First-principles data

Compound	Symmetry	System	Method	Remark	Result	experiment
HfZr4Zn3	P4/mmm, tetragonal	W replacing Zr (WZr) (next to 4 Hf, 4 Zn and 4 Zr), 1-in-16 replacement	LDA	doubtful: it includes the strain energy of another functional's geometry	substitutional energy 1.03 eV	-
RuPdNi2B2	Fmm2, orthorhombic	-	PBEsol	doubtful: the average over energy may be far from the value at the Fermi level itself, and can even change the other way	density of electronic states g(E) within roughly 0.4 eV on either side of the Fermi level 0.692 states/eV per atom	-
NiRe2O8	P-3m1, trigonal	W replacing Re (WRe), 1-in-6 replacement	OFR2	-	total spin magnetic moment of the cell 7 μB; largest on-site spin moment 1.726 μB	-
MgTa2O6	P42/mnm	Pb substituting for Mg, 1 in 4	r²SCAN+rVV10	-	computed widest DOS gap near the Fermi level E_F 1.509 eV; computed electronic gap between occupied and empty levels 1.509 eV	MgTa2O6 (P42/mnm): optical gap 4.28 eV (at an unstated temperature, from the absorption edge in transmission, on a single crystal)
ordered Hf0.5Ti0.5Ni	R-3m, rhombohedral	(11-20) surface plane, 6.2 Å thin film	PBEsol	-	work function φ 4.01 eV	-
Ti3SnC	P4/mbm, tetragonal	(100) surface plane, 8.9 Å thin film	PBEsol	-	density of electronic states g(E) within roughly 0.2 eV on either side of the Fermi level 0.945 states/eV per atom	-
Zn5S2SeTe2	R3m, rhombohedral	-	PBEsol	without LO-TO splitting	highest optical phonon frequency at Γ 324 cm^-1	-
ordered In0.6Al0.4P	Cm, monoclinic	(010) surface plane, 8.1 Å thin film	PBEsol	-	ionisation energy 5.48 eV	-
ZrRu2Ge2	I4/mmm, tetragonal	-	r2SCAN	-	elastic stiffness c33 289.0 GPa; elastic stiffness c44 52.23 GPa; ν (Hill average) 0.344; speed of sound (longitudinal, polycrystalline) 5.510 km s⁻¹; polycrystalline transverse sound velocity 2.687 km s⁻¹; Debye characteristic temperature from elastic data 352.2 K	-
SnGe2SiSe8	P2, monoclinic	Ga replacing Ge (GaGe) (site 2 of 2), 1-in-8 replacement	BEEF-vdW	doubtful: it includes the strain energy of another functional's geometry	substitutional energy 0.11 eV	-
CdZn4S4Se	I-4m2, tetragonal	(100) surface plane, 3.9 Å thin film	HSE06	-	computed minimum direct band gap 3.422 eV	-
BaLa2RuO6	R-3, rhombohedral	neutral Ba-on-La antisite (BaLa), supercell of 40 atoms	r2SCAN	-	average outward displacement of the defect's nearest neighbors 0.129 angstrom; maximum host-atom displacement 0.228 angstrom	-
Zr4NiBi2	I4/mcm, tetragonal	(101) surface plane, 6.9 Å thin film	HSE06	-	computed VBM–CBM gap 0.00 eV	-
HfSnPtS2Se4	Cm, monoclinic	-	r²SCAN+D3(BJ)	-	enthalpy of mixing ΔH_mix from the Cm end members Sn2PtS2Se4 and Hf2PtS2Se4 9.946 meV atom⁻¹	-
HfSnSe2Te2	C2/m	(100) surface, 12.4 Å film	r2SCAN	-	work function φ 5.58 eV	-
FeCo3Ni2	C2/m, monoclinic	-	PET-OMat-S (machine-learned potential)	without LO-TO splitting	highest optical phonon frequency at Γ 275 cm^-1	-